Calculated properties

CsKNa2Te2 [P4mm], under biaxial strain of +2.4% in the (110) plane by hybrid DFT (HSE06) -> lattice parameter a 5.228 Å, c-axis lattice parameter 8.680 Å, density 3.315 g/cm3, average nearest-neighbor distance 3.382 Å, shortest K–neighbor distance in the first coordination shell 3.782 Å, longest K bond length in the first coordination shell 3.976 Å
CaGe [Cmcm], under biaxial strain of -3% in the (001) plane by MACE-MPA-0 (machine-learned potential) (remark: without LO-TO splitting) -> top zone-centre optical mode 236 1/cm
Ti2HgCl4 [C2/m] by rVV10 -> ΔE_f -1.4 eV per atom
MnIn [P6/mmm], uniaxially strained by +1% along [11-20] by hybrid DFT (HSE06) -> N(E) within ~0.2 eV of E_F 0.443 states/eV per atom, spin polarization around the Fermi energy -25.91 %, maximum local spin moment 4.274 μ_B, E_strained − E_unstrained 0.548 meV atom⁻¹, tension-positive uniaxial stress 0.740 GPa
Ti3Ga [Pmmn] by DFT (r2SCAN) -> ΔE_f -0.4 eV per atom
LuCoIrGe2 [I-4m2], under biaxial strain of +0.75% in the (001) plane by DFT (r2SCAN) -> lowest q = 0 optical phonon frequency ν_opt (minus sign if imaginary) 89.42 1/cm
Ag4Au2TaNbS8 [P-4m2], -2% biaxial strain in the (001) plane by hybrid DFT (HSE06) -> calculated smallest direct gap 2.483 eV, E_strained − E_unstrained 4.015 meV atom⁻¹, mean in-plane normal stress in the tension-positive convention -1.184 GPa
Mn3Co4Ge [I4/mmm] by DFT (r2SCAN) -> N(E) within ~0.2 eV of E_F 0.586 states/eV per atom, spin polarization around the Fermi energy 82.96 %, maximum local spin moment 3.143 μ_B
TaRu2In [Fm-3m] by DFT (r2SCAN) -> average volume per atom 16 Å3/atom
TaNb3Ni2 [Amm2], under biaxial strain of -1.6% in the (100) plane by DFT (r2SCAN) (remark: without LO-TO splitting) -> top zone-centre optical mode 263 1/cm
Ta2WN3 [R32] by DFT (LDA) -> ΔE_f -1.2 eV per atom
LiZrNO [P-6m2] by DFT (r2SCAN) -> lattice parameter a 3.649 Å, c-axis lattice parameter 4.231 Å, density 4.361 g/cm3, average nearest-neighbor distance 2.107 Å
Na2LiAsSe4 [I-4] by DFT (r2SCAN) -> hole effective mass (harmonic mean over directions) 1.005 m_0
Mg2HgZn3Te6 [P3m1] by PET-OMat-S (machine-learned potential) -> bulk elastic modulus 37 GPa
BaRh2Cu [R-3m] by MS-PBEl -> average volume per atom 23 Å3/atom
GaB2N2P [I-4m2], -1% biaxial strain in the (110) plane by DFT (r2SCAN) -> lattice parameter a 2.986 Å, c-axis lattice parameter 12.81 Å, density 4.373 g/cm3, average nearest-neighbor distance 1.775 Å, shortest B–neighbor distance in the first coordination shell 1.709 Å, longest B bond length in the first coordination shell 1.899 Å
Sc4Si3 [I-43d] by DFT-PBEsol -> bulk elastic modulus 92 GPa
ScTiPtGa [P4mm] by hybrid DFT (HSE06) -> average volume per atom 17 Å3/atom
Nb3Au2 [I4/mmm], -1.2% biaxial strain in the (001) plane by DFT (LDA) -> calculated energy band gap 0.0 eV
Ga3AlN4 [P-43m], (001) in-plane biaxial strain of +2.4%, no out-of-plane cell relaxation by hybrid DFT (HSE06) -> calculated smallest direct gap 3.186 eV; vs experimental value: Ga3AlN4 (alloy, P63mc): band gap 3.95 eV (film, 106 nm, 300 K, spectroscopic ellipsometry)
copper nitride (Cu3N) [P6322], constrained to the Ni3N lattice by v2-sregTM -> N(E) within ~0.2 eV of E_F 0.364 states/eV per atom
wurtzite boron phosphide, uniaxially strained by +1.6% along [11-20] by PET-OMat-S (machine-learned potential) -> E_strained − E_unstrained 3.340 meV atom⁻¹, tension-positive uniaxial stress 5.687 GPa
CdHg3STe3 [R3m] by DFT-PBEsol -> average volume per atom 32 Å3/atom
NaCuGaBO4 [I-4] by hybrid DFT (HSE06) -> lowest q = 0 optical phonon frequency ν_opt (minus sign if imaginary) 89.79 1/cm
In4PBiSb2 [R3m] by DFT-PBEsol -> ΔE_f 0.0 eV per atom
Na2CaHfTe4 [P2/m] by revM11 -> calculated smallest direct gap 5.282 eV
Rh2Au3 [I4/mmm] by DFT (r2SCAN) (remark: doubtful: two programs disagree under PBEsol) -> total magnetic moment per atom 0.4 μB/atom
K2CdCl2Br2 [I4/mmm] by PET-OMat-S+D3(BJ) (machine-learned potential) -> elastic stiffness coefficient c44 2.94 GPa, VRH Poisson's ratio 0.359, longitudinal wave velocity of the polycrystalline aggregate 3.103 km s⁻¹, v_t (polycrystal) 1.456 km s⁻¹, elastic Debye temperature θ_D 154.4 K
Ti2SSeTe2 [P3m1], under biaxial strain of -2.4% in the (0001) plane by DFT (LDA) -> average volume per atom 21 Å3/atom
CdInAsS [R3m] by DFT (LDA) -> average volume per atom 26 Å3/atom
KLiMgS2 [I-4m2] by MACE-MPA-0+D3(BJ) (machine-learned potential) -> bulk elastic modulus 28 GPa
LaOs2Al2B [P4/mmm] by DFT (r2SCAN) -> bulk elastic modulus 157 GPa